DFT results

formula & symmetry & system & expt. & functional & remark & calculated electronic band gap [eV] \\
\hline
WS2 & - & free-standing 2D crystal, 2L, θ = 180°, S atop S & - & HSE06@PBE & - & 2.20 \\
SnS2 & - & free-standing 2D crystal, bilayer, 180° twist, S above subsurface S & - & HSE06 & - & 2.26 \\
PbSiGe2 & R3m & - & - & TPSS & - & 0.00 \\
SnSiCS & - & free-standing 2D crystal, two monolayers stacked with a 180° twist, tin above sulfur & - & HSE03 & doubtful: the run may have ended in a false, metastable or unconverged electronic or spin state & 0.00 \\
ZrWSn2S8 & C2/m & - & - & WC & - & 0.00 \\
KLiTa2O6 & R3 & - & - & HSE06@PBE & - & 4.73 \\
YOCl & P4/nmm & - & - & GW (G₀W₀@PBE) & - & 6.38 \\
Mg3S2Se & R3 & - & - & PBE0@PBE & - & 4.79 \\
Ge2Sb2S5 & - & free-standing 2D crystal, bilayer, 180° twist, S above subsurface S & - & PBE0@PBE & - & 1.34 \\
WSeTe & - & free-standing 2D crystal, bilayer, 180° twist, Te above a hollow site & - & LDA (VWN) & - & 0.88 \\
ferroelectric LiTaO3 & R3c & - & band gap 4.53 eV (powder, diffuse reflectance) & r2SCAN & - & 4.16 \\
TiSeTe & P3m1 & - & - & PBE & - & 0.00 \\
TlGaSeTe & - & sheet, two layers, turned 180°, Te over a hollow & - & PBE+D3 & - & 0.00 \\
ScTaO4 & Cmmm & - & - & WC & - & 2.49 \\
ZrTe2 & - & free-standing 2D crystal, bilayer, 180° twist, Te above subsurface Te & - & r2SCAN & - & 0.00 \\
PdPtGeSi & Pmn2_1 & periodic 2/2 multilayer & - & PBE & - & 0.00 \\